crystal	symmetry	case	method	mean atomic volume [Å3/atom]	experiment
Ba2LiScO4	P4/mmm	+0.5% biaxial strain in the (001) plane	rigid-ion Morse (force field)	18.2	-
rhombohedral InSbSe3	R3m	(0001) plane strained biaxially by -0.75%	PBEsol+D3	25.0	-
ilmenite NiTiO3	R-3	-	SevenNet-l3i5 (machine-learned potential)	10.4	volume 10.11 Å³/atom (diffraction)
Ca2HfGeO6	P4/mmm	-	DFT (PBEsol)	12.1	-
rhombohedral YAlO3	R-3	-	PET-OMat-S (machine-learned potential)	11.5	YAlO3 (P63/mmc): volume 12.34 Å³/atom (diffraction)
TiAl2	Cmmm	-2.4% biaxial strain in the (001) plane	DFT (PBE)	15.5	unstrained TiAl2 (Cmmm): volume 16.09 Å³/atom (diffraction)
trigonal HfSSe	P3m1	-	PET-OMat-S+D3(BJ) (machine-learned potential)	23.0	-
rhombohedral RuFe3Sn4	R3	-	DFT (PBE)	16.8	-
Cr2IrB2	Pnnm	-	DFT (PBE)	9.7	-
ZnSnN2	R3m	-	DFT-LDA	13.2	-
monoclinic Mg2Zn3CdO6	Cm	-1.5% uniaxial deformation along [010]	SevenNet-0+D3(BJ) (machine-learned potential)	12.7	-
tetragonal IrRhAl2	P4/mmm	(001) plane strained biaxially by +2%	DFT-LDA	13.3	-
orthorhombic TiWO5	Pmn2_1	-1% uniaxial deformation along [010]	PET-OMAD-S (machine-learned potential)	13.0	-
cubic CeZrNi4	F-43m	-	SevenNet-0 (machine-learned potential)	14.7	-
Ga3Al2P5	R3m	-	PET-MAD-S 1.6 (machine-learned potential)	20.4	-
orthorhombic BAl3As4	Amm2	-	GFN1-xTB (tight binding)	19.5	-